First-principles data

Co2HgRhSc4 (space group R-3m) (biaxially strained by -1.2% in the (0001) plane) was studied in HSE12, where its net spin moment equals 0.35 Bohr magnetons per atom.
Within PBEsol, F6RhTl2 (space group Fm-3m) (ε = -3% along [110], all other strain components zero) is found to have a net spin moment of 0.11 Bohr magnetons per atom.
MnNi7 (space group Im-3m) (in the unit cell of MnFe7) was studied in PBEsol, where its net spin moment equals 0.90 Bohr magnetons per atom.
Within r2SCAN, CoCu2Sn (space group F-43m) (in the unit cell of Au2CoSn) is found to have a net spin moment of 0.48 Bohr magnetons per atom.
Within LDA (VWN), CoIr5 (space group Amm2) (parallel spins) is found to have a net spin moment of 0.19 Bohr magnetons per atom.
Within r2SCAN+D3(BJ), CoS2Ta (space group P2_1/c) (6 GPa) is found to have a net spin moment of 0.25 Bohr magnetons per atom.
CaHO2V (space group P4/mmm) was studied in GAM, where its net spin moment equals 0.00 Bohr magnetons per atom.
Within BEEF-vdW, Cu4FeS5 (space group I-4) is found to have a net spin moment of 0.21 Bohr magnetons per atom.
Within PBEsol, FeSbO4 (space group I41md) (-2.4% biaxial strain in the (001) plane) is found to have a net spin moment of 0.00 Bohr magnetons per atom.
Bi4CrTe7 (space group C2/m) (biaxially strained by -0.8% in the (010) plane) was studied in HSE06, where its net spin moment equals 0.33 Bohr magnetons per atom.
Within r2SCAN, CsMnO4Rb2 (space group I-42m) (1 GPa) is found to have a net spin moment of 0.25 Bohr magnetons per atom.
Al4CoCu3 (space group P4/mmm) was studied in LDA, where its net spin moment equals 0.00 Bohr magnetons per atom.
Mo2PtTe8V (space group P2/m) was studied in r2SCAN+rVV10, where its net spin moment equals 0.15 Bohr magnetons per atom.
Os2PuSn2 (space group I4/mmm) was studied in optB86b-vdW, where its net spin moment equals 1.04 Bohr magnetons per atom.
Experiment gives unstrained FeGe (cubic B20, P213) a saturation moment per atom of 0.5 μB. Within r2SCAN-L, hexagonal FeGe (space group P6/mmm) (+3% uniaxial strain along [0001]) is found to have a net spin moment of 0.97 Bohr magnetons per atom.
CuGa4MnSe8 (space group R3m) (+4.5% biaxial strain in the (0001) plane) was studied in HSE06, where its net spin moment equals 0.28 Bohr magnetons per atom.
Within LDA, AlB4Mn3 (space group Pmmm) is found to have a net spin moment of 0.22 Bohr magnetons per atom.
Within SOGGA, Co4PSi3Y2 (space group P4mm) (moments aligned ferromagnetically) is found to have a net spin moment of 0.06 Bohr magnetons per atom.
As measured, Al2FeMn (alloy, Pm-3m) has a saturation moment per atom of 0.4725 μB (5 K, vibrating sample magnetometry). Within PBEsol+SOC, Al2FeMn (space group P4/mmm) is found to have a net spin moment of 0.62 Bohr magnetons per atom.
Within N12, Fe2MgPd9 (space group P4/mmm) is found to have a net spin moment of 0.67 Bohr magnetons per atom.
Within r2SCAN+rVV10, B4Mn (space group Pnnm) (ε = +2.25% along [100], all other strain components zero) is found to have a net spin moment of 0.13 Bohr magnetons per atom.
CrMn2Pt (space group Fm-3m) was studied in vdW-DF-C09 (remark: doubtful), where its net spin moment equals 1.20 Bohr magnetons per atom.
FePt2Ta (space group I4/mmm) (parallel spins) was studied in PBEsol, where its net spin moment equals 0.57 Bohr magnetons per atom.
Within HSE12s, Co2O7V2 (space group C2/c) is found to have a net spin moment of 0.55 Bohr magnetons per atom.
Within HSE06, Al5Co2NiPt2 (space group Amm2) is found to have a net spin moment of 0.26 Bohr magnetons per atom.
O6RuTi2 (space group P312) (biaxially strained by -0.75% in the (0001) plane) was studied in mBEEF, where its net spin moment equals 0.22 Bohr magnetons per atom.
Fe9Ge (space group C2/m) (+2.4% uniaxial strain along [001], other dimensions held) was studied in r2SCAN, where its net spin moment equals 2.26 Bohr magnetons per atom.
Cr3Ge (space group Fm-3m) ((111)-plane biaxial strain: +1%, cell clamped out of plane) was studied in PBEsol, where its net spin moment equals 0.48 Bohr magnetons per atom.
Within TM, As2Cr3O2Pb2 (space group I-4m2) ((001)-plane biaxial strain: -3%, cell clamped out of plane) is found to have a net spin moment of 0.37 Bohr magnetons per atom.
Within PBEsol, Ta8NiC4S8 (space group R-3m) (+1% biaxial strain in the (0001) plane) is found to have a net spin moment of 0.04 Bohr magnetons per atom.
Within PBEsol, PtSe8Sn2V (space group P3m1) is found to have a net spin moment of 0.11 Bohr magnetons per atom.
Mn3Rh (space group P-4m2) was studied in PBEsol, where its net spin moment equals 0.00 Bohr magnetons per atom.